Simulation summary

As measured, unstrained PbS (rocksalt, Fm-3m) has a smallest direct gap of 0.41 eV (300 K, direct). At the GW (G0W0 from PBE) level, rock-salt PbS (ε_[001] = -0.75%, uniaxial) shows a computed min. direct gap of 0.596 eV.
At the DFT-PBE level, PbAl2ZrO6 in P4/mmm shows an average volume per atom of 10 Å3/atom.
According to DFT-r2SCAN, Br3 Cl3 Cs2 Pb2 in P-4m2, No. 115 (pressure: 4 GPa) has an electron effective mass of 0.20 m0.
At the DFT-PBE level, Cr1 Sb2 Ti1 in P-3m1, No. 164 shows a net magnetization of 0.5 Bohr magnetons per atom.
According to rigid-ion Morse (force field), MgZr2O5 in Cmcm has an average volume per atom of 14 Å3/atom.
At the DFT-PBE level, ScGaN2 in P4/mmm (on the lattice of ScInN2) shows a shear modulus (VRH average) of 75.75 GPa, an E_VRH of 181.7 GPa, an elastic stiffness constant C11 of 259.6 GPa, an elastic stiffness constant C12 of -29.06 GPa, an elastic stiffness constant C13 of 79.46 GPa and an elastic stiffness constant C33 of 130.6 GPa.
According to HSE06@PBE, Cd3ZnTe2Se2 in Pm has a computed min. direct gap of 1.168 eV.
According to DFT (LDA), Cd1 Mg2 O4 Zn1 in P4mm, No. 99 (ε_[110] = +1.6%, uniaxial) has a computed min. direct gap of 2.101 eV.
At the optB88-vdW level, C2 Ti1 Zr1 in Pmmn, No. 59 shows an average volume per atom of 12 Å3/atom.
In the lab, TaGe2 (P6222) shows a volume of 15.79 Å³/atom (diffraction). According to r²SCAN+SOC, TaGe2 in P6222 has an average volume per atom of 16 Å3/atom.
According to DFT-PBE, Ir1 O3 V1 in R3c, No. 161 (remark: not the ground state) has a volumetric mass density of 9.058 g/cm³, a mean nearest-neighbor separation of 2.013 Å, a unit-cell edge length a of 5.158 Å, a c-axis length of 13.90 Å and an average nearest-neighbor distance at the 6-coordinate Ir site of 2.085 Å.
According to MACE-MPA-0 (machine-learned potential), CaCoNiAs2 in I-4m2 (+1% biaxial strain in the (110) plane) has an average volume per atom of 17 Å3/atom.